Simulation summary

TiV3In2C2 (space group P3m1); DFT (r2SCAN); formation energy: -0.55 eV per atom
TiAg2In (space group P4mm); DFT-PBEsol; formation energy: -0.05 eV per atom
MnCo2Sn (space group Fm-3m); PET-OMat-S (machine-learned potential); formation energy: -0.12 eV per atom; vs observed: formation enthalpy -62.5 kJ/mol (give or take 0.029, at 298 K, by direct synthesis calorimetry)
IrAl7 (space group Cmmm); hybrid DFT (HSE06) (remark: doubtful: it includes the strain energy of another functional's geometry); formation energy: -0.28 eV per atom
NiAu7 (space group Fm-3m); DFT-PBEsol; formation energy: 0.05 eV per atom
ordered Sc0.5In0.5N (space group P4/nmm); DFT-PBEsol; formation energy: -0.92 eV per atom
Tl2CaF4 (space group I4/mmm); DFT-PBEsol; formation energy: -2.59 eV per atom
Cu2CdSiSTeSe2 (space group Cm); DFT-PBEsol; formation energy: -0.34 eV per atom
Li4SrAs2 (space group R-3m); PET-OMat-S (machine-learned potential); formation energy: -0.86 eV per atom
Ta3InB (space group Pm-3m); hybrid DFT (HSE06); formation energy: -0.03 eV per atom
In3GaS4 (space group Pm); DFT-PBEsol; formation energy: -0.54 eV per atom
Zr3Te (space group Pm-3n); SCAN (remark: doubtful: it includes the strain energy of another functional's geometry); formation energy: -0.44 eV per atom
InBiSb2Se2Te4 (space group Pm); HSE06+D3(BJ) (remark: doubtful: it includes the strain energy of another functional's geometry); formation energy: -0.25 eV per atom
Al4N3P (space group Pmm2); hybrid DFT (HSE06); formation energy: -1.08 eV per atom
Li3Ag2HgAt6 (space group P31m); N12; formation energy: -0.63 eV per atom
La2NiCu3 (space group Pmm2); DFT (r2SCAN); formation energy: -0.21 eV per atom